Computed values

Crystal; Space group; Case; Theory; Volume [Å³/atom]; lab value
BaZnO2; P3121; -; r2SCAN; 17; volume 16.84 Å³/atom (diffraction)
Cs1 Mg1 Na1 Pb1; Ama2; uniaxial [001] strain of -0.75%; PBEsol; 40; -
Ni2 Ru1 Si4 V2; P3m1; -; SCAN+rVV10; 14; -
Hf2STe3; C2/m; +2% biaxial strain in the (100) plane; rev-vdW-DF2; 30; -
monoclinic copper germanium sulphide; Cc; -; r2SCAN; 18; -
Zr2MnRh; Cmmm; -; BEEF-vdW; 17; -
rock-salt indium monophosphide; Fm-3m; -; AM05; 21; InP (F-43m): volume 25.27 Å³/atom (diffraction)
Cd1 Cs1 H3; Pm-3m; -; LAK; 17; -
CaFeSi2; Cmcm; -; PET-OMat-S (machine-learned potential); 17; -
Cr2 N5 Nb2 Ta1; P1; -; PET-OMat-S (machine-learned potential); 10; -
Al3 C1 Ti5; P6_3/mcm; -; r2SCAN; 15; -
C14H4S12; P-1; -; r2SCAN+D3(BJ); 15; volume 15.67 Å³/atom (292 K, diffraction)